(0 1 0)-oriented orthorhombic Br3CsPb surface, outermost layer half a plane of Pb, subsurface Br, from the bulk band edges
functional: r2SCAN+rVV10
valence band maximum below the vacuum level: 5.09 eV
measured: Br3CsPb (orthorhombic perovskite, Pnma): ionisation energy = 6.53 eV (film, UPS with fitted band onset)

(-1 1 1)-oriented B2O16PtS4 surface [P-1, no. 2], outermost layer O, subsurface BO, from the bulk band edges
functional: r2SCAN+rVV10
valence band maximum below the vacuum level: 7.43 eV

Sb2S3 [P-1], (001) surface, ending in S over S and Sb, from the bulk band edges
functional: r2SCAN+rVV10
valence band maximum below the vacuum level: 5.64 eV

(0001)-oriented Al2BaO8Si2 surface [P-3, no. 147], outermost layer half a plane of Ba, subsurface 3 O, from the bulk band edges
functional: r2SCAN meta-GGA
valence band maximum below the vacuum level: 5.47 eV

(10-17)-oriented ordered Sr0.5Ca0.5Se0.5S0.5 surface [R3m, no. 160], outermost layer half a plane of Ca, subsurface Se, from the bulk band edges
functional: r2SCAN+rVV10
valence band maximum below the vacuum level: 4.67 eV

(1 0 -1)-oriented BiS6Sb3 surface [P2_1/m, no. 11], outermost layer S, subsurface Sb and S, from the bulk band edges
functional: HSE06 hybrid DFT
valence band maximum below the vacuum level: 5.86 eV

(1 0 1)-oriented CaCrO7P2 surface [P-1, no. 2], outermost layer half a plane of O, subsurface Cr, from the bulk band edges
functional: r2SCAN+U
valence band maximum below the vacuum level: 5.25 eV

(1 1 4)-oriented AgIn3P2Te2 surface [P-4m2, no. 115], outermost layer In, subsurface PTe, from the bulk band edges
functional: HSE06 hybrid DFT
valence band maximum below the vacuum level: 5.23 eV

(1 0 0)-oriented tetragonal HfO3Sr surface, outermost layer O, subsurface SrHfO, from the bulk band edges
functional: HSE06 hybrid DFT
valence band maximum below the vacuum level: 7.18 eV

(1 1 -1)-oriented Lu2O4 surface [C2/m, no. 12], outermost layer O, subsurface O and Lu, from the bulk band edges
functional: HSE06 hybrid DFT
valence band maximum below the vacuum level: 6.78 eV

Cu3TeS3Cl [R3m], (11-20) surface, ending in Cu over 2 S, from the bulk band edges
functional: HSE06 hybrid DFT
valence band maximum below the vacuum level: 6.18 eV

(1 1 -1)-oriented ordered ZnSiSb0.5As1.5 surface [C2, no. 5], outermost layer SiAs, subsurface ZnAs, from the bulk band edges
functional: HSE06 hybrid DFT
valence band maximum below the vacuum level: 5.25 eV

(1 1 0)-oriented MgTe surface [P4_2/mnm, no. 136], outermost layer half a plane of Mg2Te2, subsurface Mg, from the bulk band edges
functional: r2SCAN+rVV10
valence band maximum below the vacuum level: 6.42 eV

(1 1 0)-oriented AgGeNbO5 surface [C2/c, no. 15], outermost layer O, subsurface AgGeO, from the bulk band edges
functional: r2SCAN meta-GGA
valence band maximum below the vacuum level: 6.43 eV

(1 0 0)-oriented AlO4V surface [C2/m, no. 12], outermost layer O, subsurface V, from the bulk band edges
functional: r2SCAN meta-GGA
valence band maximum below the vacuum level: 9.69 eV

(2 0 1)-oriented MoO5V surface [P4/n, no. 85], outermost layer O, subsurface O (out of VO2), VO (out of VO2) and O, from the bulk band edges
functional: HSE06 hybrid DFT
valence band maximum below the vacuum level: 7.87 eV

(1 1 0)-oriented Cu2HgSe2SiTe2 surface [C2, no. 5], outermost layer half a plane of Hg, subsurface Se, from the bulk band edges
functional: HSE06 hybrid DFT
valence band maximum below the vacuum level: 4.97 eV

BaP2 [P21/c], (10-1) surface, ending in Ba over P, from the bulk band edges
functional: r2SCAN+rVV10
valence band maximum below the vacuum level: 3.89 eV

(1 1 -1)-oriented niocalite Ca7FNbO17Si4 surface, outermost layer half a plane of O, subsurface Ca, from the bulk band edges
functional: HSE06 hybrid DFT
valence band maximum below the vacuum level: 7.04 eV

(0 1 0)-oriented Bi2O9SrTa2 surface [Aea2, no. 41], outermost layer half a plane of O, subsurface Bi, from the bulk band edges
functional: r2SCAN meta-GGA
valence band maximum below the vacuum level: 6.13 eV

(0 0 1)-oriented AgAlSe4Si surface [I-4, no. 82], outermost layer half a plane of Al, subsurface 2 Se, from the bulk band edges
functional: HSE06 hybrid DFT
valence band maximum below the vacuum level: 6.33 eV

(10-12)-oriented ordered Hg0.5Cd0.5Te surface [P3m1, no. 156], outermost layer half a plane of Cd, subsurface Te, from the bulk band edges
functional: r2SCAN+rVV10
valence band maximum below the vacuum level: 5.46 eV

(1 1 0)-oriented AlGaO4Zn surface [Imma, no. 74], outermost layer half a plane of Zn, subsurface 2 O, from the bulk band edges
functional: HSE06 hybrid DFT
valence band maximum below the vacuum level: 7.57 eV

(01-11)-oriented Ba5O15Ta4 surface [P-3m1, no. 164], outermost layer O, subsurface Ba, from the bulk band edges
functional: HSE06 hybrid DFT
valence band maximum below the vacuum level: 4.39 eV

(1 0 3)-oriented stannite Ag2CdSe4Sn surface, outermost layer Ag, subsurface Se, from the bulk band edges
functional: HSE06 hybrid DFT
valence band maximum below the vacuum level: 5.80 eV

(1 0 -1)-oriented C22H18CuN10O14S4 surface [P-1, no. 2], outermost layer 2 H (out of OH2), subsurface S, C, O (out of OH2) and C, from the bulk band edges
functional: r2SCAN+rVV10
valence band maximum below the vacuum level: 5.65 eV

Ba3Ta6Si4O26 [P-62m], (0001) surface, ending in Ba3O3 over 6 O, from the bulk band edges
functional: HSE06 hybrid DFT
valence band maximum below the vacuum level: 4.41 eV

BaMgSi [Pnma], (001) surface, ending in Ba over Si, from the bulk band edges
functional: r2SCAN meta-GGA
valence band maximum below the vacuum level: 1.93 eV

(1 0 2)-oriented defect chalcopyrite Ga2MnS4 surface, outermost layer S, subsurface MnGa2S3, from the bulk band edges
functional: HSE06 hybrid DFT
valence band maximum below the vacuum level: 7.08 eV

(1 0 1)-oriented O8SeTe3 surface [P-1, no. 2], outermost layer Te, subsurface O, from the bulk band edges
functional: HSE06 hybrid DFT
valence band maximum below the vacuum level: 6.59 eV

LaY3Se6 [P21/m], (100) surface, ending in Se over Y, from the bulk band edges
functional: r2SCAN+rVV10
valence band maximum below the vacuum level: 5.11 eV

(0 0 1)-oriented ordered GeSe0.75S0.25 surface [P-1, no. 2], outermost layer Ge, subsurface Ge and 2 Se, from the bulk band edges
functional: r2SCAN+rVV10
valence band maximum below the vacuum level: 4.89 eV